Computed values

| Formula | Space group | Case | experimental value | Method | Calculated smallest direct gap [eV] |
|---|---|---|---|---|---|
| zincblende boron phosphide | - | -3% (111) biaxial strain | BP (F-43m): smallest direct gap 4.25 eV (film, photo- and electroreflectance) | r2SCAN meta-GGA | 3.052 |
| HfNiSi | F-43m | - | - | GW (G0W0@PBE) | 1.863 |
| CaCd2As2 | P-3m1, No. 164 | at the lattice parameters of CaCd2P2 | - | PBE0@PBE | 1.893 |
| ordered GaP0.5As0.5 | P3m1, No. 156 | - | GaP0.5As0.5 (alloy, F-43m): smallest direct gap 2.04 eV (polycrystal, 1e+17 carriers per cm³, 300 K, electroreflectance) | DFT (PBEsol) | 0.824 |
| ZnSiN2 | R3m | -0.75% biaxial strain in the (0001) plane | - | HSE06@PBE | 2.229 |
| hexagonal Li3P | P63/mmc | - | - | GW (G0W0@PBE) | 3.001 |
| ordered In0.5Al0.5N | R3m, No. 160 | -3% (0001) biaxial strain | In0.5Al0.5N (alloy, wurtzite, P63mc): optical gap 2.56 eV (film, sputtered on sapphire, degenerate n-type 10^20-10^21 cm-3, Burstein-Moss shifted) | DFT (PBEsol) | 0.713 |
| K2PdC2 | P-3m1, No. 164 | ε = +1.5% along [0001], all other strain components zero | unstrained K2PdC2 (P-3m1): smallest direct gap 2.55 eV (powder, diffuse reflectance) | HSE06@PBE | 2.444 |